First-principles data

Formula  Space group  Case  Functional  Remark  Theoretical band gap [eV]  lab value
orthorhombic BaAl2Si2  Cmcm, orthorhombic  -  r2SCAN  -  0.00  -
hexagonal HfTiN2  P63/mmc, hexagonal  -  r2SCAN  -  0.00  -
LiH2PO4  Cc  -  HSE06  -  7.53  -
monoclinic V3SbS6  Cm, monoclinic  -  HSE06  -  0.43  -
CoMoN2  R3m  -  r2SCAN  -  0.53  -
orthorhombic CaZn2O3  Pmn21, orthorhombic  -  HSE06  -  3.41  -
trigonal TlMgSiTe3  P-31m, trigonal  -  r2SCAN+rVV10  -  1.32  -
Ca3In2N4  C2/c  -  DD-RSH-CAM with spin-orbit coupling  -  2.08  -
KNa2B3O6  P-1  -  r2SCAN  -  5.07  -
monoclinic AgSbS2  P21/m, monoclinic  -  r2SCAN+rVV10  -  0.83  AgSbS2 (miargyrite, monoclinic, Cc): band gap 1.72 eV (powder, diffuse reflectance spectroscopy)
Hg3SiF6  P2/m  -  r2SCAN+rVV10  -  1.05  -
rhombohedral CsClF2  R-3m, rhombohedral  -  DD-r2SCANH with spin-orbit coupling  -  9.20  -
monoclinic Ge2AsSeCl3  Pm, monoclinic  -  r2SCAN  -  2.35  -
orthorhombic RbBr2Cl  Pmc21, orthorhombic  -  HSE06  -  3.14  -
rhombohedral Li6SrCa2O6  R-3, rhombohedral  -  HSE06  -  6.18  -
orthorhombic Cs2NaAlP2  Ibam, orthorhombic  -  HSE06  -  2.28  -
cubic MgRu2Si  Fm-3m, cubic  -  r2SCAN  -  0.00  -
RbNbO2  P63/mmc  -  HSE06  -  1.44  -
tetragonal InVO4  I41/amd, tetragonal  -  HSE06  -  4.16  -
NaBiSe2  I41/amd  -  r2SCAN+rVV10  -  0.76  -
orthorhombic Ga4P3HS  Pmn21, orthorhombic  -  HSE06  -  2.46  -
trigonal Tb6MgO6Cl8  P-3m1, trigonal  -  r2SCAN+rVV10  4f levels left out  4.70  -
monoclinic Cs2RbCl3F12  C2/m, monoclinic  -  HSE06  -  5.91  -
rhombohedral MoO3  R3c, rhombohedral  -  HSE06  -  3.82  MoO3 (Pnma): optical gap 3.0 eV (optical absorption)
zincblende BSb  -  -  GW (G₀W₀@r2SCAN)  -  1.31  -
tetragonal Y2MgZn2  I4/mmm, tetragonal  -  r2SCAN  -  0.00  -
tetragonal BaBiO2I  I4mm, tetragonal  -  HSE06  -  2.90  -
gamma-GeSi2N4  -  -  HSE06  -  4.78  -
Po2TeO6  P-3m1  -  HSE06  -  2.16  -
rhombohedral Ba2SrTeO6  R-3, rhombohedral  -  HSE06  -  5.38  -
monoclinic NaTlO  P21/m, monoclinic  start: HSE06  G₀W₀@HSE06 with spin-orbit coupling  -  2.37  -
orthorhombic GaTeCl  Pnnm, orthorhombic  -  optB86b-vdW  -  2.03  -